DFT results

Compound & Space group & System & lab value & Functional & Remark & Result \\
\hline
cubic Sr₄Bi₃ & I-43d & neutral strontium vacancy defect, 28-atom cell, Bi-rich & - & PET-OMat-S (machine-learned potential) & - & formation energy 1.40 eV \\
orthorhombic Hf₂Co₃GeSi₃ & Amm2 & - & - & LDA & - & calculated band gap 0.00 eV \\
hexagonal YNiAl & P-62m & (10-10) slab, 6.0 Å film & - & PBE & - & surface energy 1.44 J/m² \\
Na2Ba6BiSbO12 & R-3 & - & - & HSE06+D3(BJ) & - & calculated band gap 3.78 eV \\
CdCl2-type CdBr2 & R-3m & neutral Br interstitial, 36-atom cell, Br-rich & - & vdW-DF-cx & doubtful: it includes the strain energy of another functional's geometry & formation energy 1.48 eV \\
brizziite (sodium metaantimonate) & - & - & volume = 12.92 Å³/atom (diffraction) & LDA & - & volume 12.8 Å³ per atom \\
corundum-type In2O3 & R-3c & Ga substituting for In, 1 in 12 & undoped In2O3 (corundum (α), R-3c): optical gap = 3.7 eV & AM05 & - & calculated widest gap near the Fermi level 1.250 eV; calculated gap between filled and empty levels 1.250 eV \\
cubic Co₃Mn & Pm-3m & (111) slab, 5.9 Å film & - & PBEsol & doubtful & surface energy 2.87 J/m² \\
tetragonal EuY₂Se₄ & I-42d & yttrium-site cadmium, 1 in 8 & - & PET-OMat-S (machine-learned potential) & - & substitution energy 3.30 eV \\
rhombohedral In₂PAs & R3m & (11-20) slab, 4.3 Å film & - & PBE+D3(BJ) & - & surface energy 0.63 J/m² \\
cubic tantalum monoboride & Fm-3m & neutral tantalum vacancy defect, 32-atom cell & - & r2SCAN & - & density of states within about 0.4 eV of the Fermi level 0.182 states/eV per atom \\
Fe4Mn3Pt & P4/mmm & - & - & PET-OMat-S (machine-learned potential) & - & bulk modulus 142 GPa \\
monoclinic FeAl₂B₆ & C2/m & neutral boron vacancy defect (site 1 of 3), 27-atom cell, from the pure elements & - & optB88-vdW & doubtful: it includes the strain energy of another functional's geometry & formation energy 1.85 eV \\
cubic metallic silver & Im-3m & - & Ag (Fm-3m): volume = 17.05 Å³/atom (293 K, diffraction) & SevenNet-l3i5 (machine-learned potential) & - & volume 18.2 Å³ per atom \\
monoclinic MoWSe₄ & C2/m & - & MoWSe4 (alloy, P63/mmc): smallest direct gap = 1.56 eV (optical absorption at room temperature) & PBE & - & calculated smallest direct gap 1.199 eV \\
tetragonal HfVGe & I4/mmm & (001) slab, 21.6 Å film & - & PBE & - & density of states within about 0.2 eV of the Fermi level 0.649 states/eV per atom \\
CaSb2 & Cmcm & - & - & PBEsol & - & density of states within about 0.4 eV of the Fermi level 0.334 states/eV per atom \\
orthorhombic CsHClF & Ima2 & chlorine-site selenium, 1 in 8 & - & SevenNet-l3i5 (machine-learned potential) & - & substitution energy 2.70 eV \\
TiVS₂ & - & (010) thin film, about 12 Å thick (on the ordered crystal's own axes) & - & PBEsol & - & density of states within about 0.2 eV of the Fermi level 0.662 states/eV per atom \\
tetragonal CuTlSe₂ & I-42d & (110) slab, 4.1 Å film & - & PBEsol & - & surface energy 0.30 J/m² \\
GaAlNAs & P3m1 & Zn substituting for Al, 25% Zn & - & PBE & - & density of states within about 0.4 eV of the Fermi level 0.108 states/eV per atom \\
cubic Cs₂PtH₆ & Fm-3m & platinum-site antimony, 1 in 4 & - & PBEsol & doubtful & net spin moment of the cell 0.484 μB; largest spin moment on one atom 0.075 μB \\
tetragonal strontium aluminum niobate & P4/mmm & - & - & r2SCAN & - & volume 12.0 Å³ per atom \\
TaNbWC3 & I4mm & neutral Ta-on-Nb antisite, 30-atom cell & - & LDA & - & density of states within about 0.4 eV of the Fermi level 0.352 states/eV per atom \\
rhombohedral Ga₂TeSe & R3m & nanosheet, 1 layer & - & HSE06@PBE & doubtful & ionization potential 5.79 eV \\
Ga3AlIn2N6 & P31m & (10-10) surface, 4.9 Å film & - & MACE-MPA-0 (machine-learned potential) & - & surface energy 1.50 J/m² \\
monoclinic HfMoO₅ & Cm & - & - & PET-MAD-S 1.6 (machine-learned potential) & - & volume 14.3 Å³ per atom \\
auricupride (Cu₃Au) & - & neutral gold-on-copper antisite defect, 32-atom cell & - & r2SCAN & - & density of states within about 0.4 eV of the Fermi level 0.280 states/eV per atom \\
monoclinic Au₄O₃S₃ & C2 & - & - & LDA & doubtful: the gap is so narrow that the bands may be inverted & hole mass (harmonic mean over directions) 2.557 m_e \\
orthorhombic CaZn₃O₄ & Amm2 & (010) slab, 11.8 Å film & - & WC & - & ionization potential 5.31 eV \\
monoclinic B₃Al₂As₅ & C2 & (100) slab, 16.5 Å film & - & PBEsol & - & calculated band gap 0.92 eV \\
half-Heusler titanium cobalt antimonide & F-43m & neutral fluorine at an interstitial site, 24-atom cell & - & r2SCAN & - & largest shift of a host atom 0.929 Å \\